Simulation summary

r2SCAN+D4 predicts that B1 In1 Sb2 (space group P-4m2, #115) (uniaxial strain ε = -1% along [100]) has a density of states within about 0.2 eV of the Fermi level of 0.079 states/eV per atom, an energy relative to the unstrained cell of 0.733 meV/atom and a uniaxial stress, positive in tension of -0.857 GPa.
SCAN gives I1 La2 Ni2 (space group P-6m2, #187) a density of states within about 0.2 eV of the Fermi level of 0.961 states/eV per atom.
r2SCAN+SOC gives ordered Hf0.5Ti1.5Cu (space group P4mm, #99) a density of states within about 0.2 eV of the Fermi level of 0.488 states/eV per atom.
HSE06 gives Br2 I2 Mo1 O1 (space group C2/m, #12) (+1.5% biaxial strain in (001), no Poisson relaxation) a density of states within about 0.2 eV of the Fermi level of 0.104 states/eV per atom.
HSE06 predicts that Al1 Ba1 Ca1 Pt1 (space group R3m, #160) has a density of states within about 0.2 eV of the Fermi level of 0.777 states/eV per atom and a mean Fermi velocity of 4.243 10⁵ m/s.
HSE06 gives C1 Hf2 N2 V2 (space group Imm2, #44) a density of states within about 0.2 eV of the Fermi level of 0.269 states/eV per atom.
HSE06 gives Au2 Ba1 P2 (space group P21/m, #11) a density of states within about 0.2 eV of the Fermi level of 0.364 states/eV per atom.
r2SCAN gives Hf2 N3 Ti2 (space group I4/mmm, #139) a density of states within about 0.2 eV of the Fermi level of 0.549 states/eV per atom.
PBEsol+SOC predicts that A15 Cr3Ge has a density of states within about 0.2 eV of the Fermi level of 0.760 states/eV per atom.
PBEsol gives Zn2SeTe (space group R-3m) a density of states within about 0.2 eV of the Fermi level of 0.326 states/eV per atom, a mean Fermi velocity of 6.273 10⁵ m/s, a shear modulus (Hill average) of 31.73 GPa, a Young's modulus (Hill average) of 83.04 GPa, an elastic constant C11 of 111.0 GPa and an elastic constant C12 of 52.99 GPa.
r2SCAN predicts that Co1 Fe1 Rh1 Si1 (space group F-43m, #216) ([001] axis strained by +2%, remaining dimensions unchanged) has a density of states within about 0.2 eV of the Fermi level of 0.606 states/eV per atom, a mean Fermi velocity of 3.716 10⁵ m/s, a spin polarisation near the Fermi level of -48.10 %, a largest spin moment on one atom of 3.284 μB, an energy relative to the unstrained cell of 3.873 meV/atom and a uniaxial stress, positive in tension of 5.102 GPa.
HISS predicts that C1 Hf2 N1 Ta1 (space group R3m, #160) has a density of states within about 0.2 eV of the Fermi level of 0.155 states/eV per atom.
As measured, unstrained FeGe (B35-type hexagonal kagome (CoSn type), P6/mmm) has an ordered moment of 1.5 μB (single crystal, for Fe, neutron scattering). PBEsol predicts that B35 iron germanide (under biaxial strain of +3% in the (10-10) plane) has a density of states within about 0.2 eV of the Fermi level of 0.800 states/eV per atom, a spin polarisation near the Fermi level of -53.43 %, a largest spin moment on one atom of 1.641 μB, an energy relative to the unstrained cell of 20.84 meV/atom and a mean in-plane stress, positive in tension of 7.797 GPa.
HSE06 predicts that SrCaRhGa (space group R3m) has a density of states within about 0.2 eV of the Fermi level of 0.608 states/eV per atom and a mean Fermi velocity of 5.039 10⁵ m/s.
r2SCAN-L predicts that D022 VNi3 (uniaxial strain ε = -0.8% along [001]) has a density of states within about 0.2 eV of the Fermi level of 0.663 states/eV per atom, a mean Fermi velocity of 2.711 10⁵ m/s, an energy relative to the unstrained cell of 0.414 meV/atom and a uniaxial stress, positive in tension of -1.673 GPa.
HSE06 predicts that InAl3N2As2 (space group Cm) (on the lattice of GaAl3N2As2) has a density of states within about 0.2 eV of the Fermi level of 0.012 states/eV per atom.
r2SCAN predicts that C1 Ge2 Si1 Sn4 (space group Amm2, #38) (uniaxial strain ε = +1.6% along [100]) has a density of states within about 0.2 eV of the Fermi level of 0.168 states/eV per atom, an energy relative to the unstrained cell of 1.710 meV/atom and a uniaxial stress, positive in tension of 1.404 GPa.
HSE03+SOC predicts that Au1 Bi1 Ge1 (space group P3m1, #156) has a density of states within about 0.2 eV of the Fermi level of 0.384 states/eV per atom and a mean Fermi velocity of 9.552 10⁵ m/s.
r2SCAN+rVV10 predicts that MnP-type NiSi (space group Pnma) (+2% uniaxial strain along [100], other dimensions held) has a density of states within about 0.2 eV of the Fermi level of 0.238 states/eV per atom, an energy relative to the unstrained cell of 4.616 meV/atom and a uniaxial stress, positive in tension of 6.155 GPa.
r2SCAN+rVV10 gives Co1 Hf1 Ni1 Si3 (space group R3m, #160) (at 2 gigapascals) a density of states within about 0.2 eV of the Fermi level of 0.312 states/eV per atom.
HSE06 gives HfPd2Cu (space group I4/mmm) a density of states within about 0.2 eV of the Fermi level of 0.315 states/eV per atom and a mean Fermi velocity of 6.471 10⁵ m/s.
HSE06 predicts that B1 C2 Zr6 (space group P-31m, #162) has a density of states within about 0.2 eV of the Fermi level of 0.442 states/eV per atom.
r2SCAN+SOC predicts that C3 Ti1 V1 W1 (space group P-6, #174) has a density of states within about 0.2 eV of the Fermi level of 0.436 states/eV per atom, a largest spin moment on one atom of 0.953 μB and a largest orbital moment on one atom, in size of 0.027 μB.
LDA gives Ga1 Mg1 Pt2 (space group P4/mmm, #123) (in the unit cell of Pt2AgGa) a density of states within about 0.2 eV of the Fermi level of 0.238 states/eV per atom.